formula & symmetry & system & experiment & method & remark & calculated bandgap energy [eV] \\
\hline
wurtzite BeTe & P63mc & - & BeTe (zincblende, F-43m): band gap 2.7 eV & r2SCAN & - & 2.57 \\
Cd1 Hg1 Te4 Zn2 & Pm, #6 & - & - & r2SCANh & - & 1.33 \\
cubic BaPbO3 & Pm-3m & - & - & HISS & doubtful & 0.29 \\
Hf4 N3 & C2/m, #12 & -2% (001) biaxial strain & - & HSE06 & - & 0.00 \\